DFT results

monoclinic Al6N5Sb [Cm] | r²SCAN | V/N 12.8 Å³ per atom
hexagonal MoCrS4 [P-6m2], +2.4% biaxial strain parallel to (0001) | PBE+D3(BJ) | V/N 17.1 Å³ per atom
VHfZrNbO8 [I-4], at 1.5 GPa | GGA-PBEsol | V/N 10.6 Å³ per atom
zinc-blende ZnSe | Stillinger-Weber (force field) | V/N 22.8 Å³ per atom [measured: volume = 22.76 Å³/atom (diffraction)]
rhombohedral HgZn4S4Se [R3m] | GGA-PBEsol | V/N 21.0 Å³ per atom
trigonal Ga2AlP3 [P-3m1] | PET-OMat-S (machine-learned potential) | V/N 16.9 Å³ per atom
Hf2AuAl3 [R-3m], +1.2% biaxial strain in the (11-20) plane | MACE-MPA-0 (machine-learned potential) | V/N 17.8 Å³ per atom
SrSnS3 [R3m], at 3 GPa | GGA-PBE | V/N 23.3 Å³ per atom
trigonal ordered WSe1.25Te0.75 [P3m1], -1.5% biaxial strain parallel to (0001) | PET-MAD-S 1.6+D3(BJ) (machine-learned potential) | V/N 21.9 Å³ per atom
diamond (C), -0.5% biaxial strain parallel to (001) | PET-OMat-S (machine-learned potential) | V/N 5.7 Å³ per atom [measured: unstrained C (Fd-3m): volume = 5.67 Å³/atom (313 K, diffraction)]
orthorhombic GdAgTi2O6 [Pmc21] | PBE+U | V/N 11.8 Å³ per atom
wurtzite GaAs, uniaxial strain ∥ [0001]: +0.75% | GFN1-xTB (tight binding) | V/N 24.2 Å³ per atom [measured: unstrained GaAs (F-43m): volume = 22.59 Å³/atom (diffraction)]
rhombohedral ordered Sn0.1Si0.4Ge0.5 [R3m] | GGA-PBEsol | V/N 22.6 Å³ per atom
InAlSb2 [Cm], +1% uniaxial strain along [010] | GGA-PBEsol | V/N 25.4 Å³ per atom
hexagonal Ta4VN5 [P-6m2] | PET-OMat-S (machine-learned potential) | V/N 10.5 Å³ per atom
monoclinic TiPtS2Se2 [P2/m] | PBE+D3(BJ) | V/N 19.7 Å³ per atom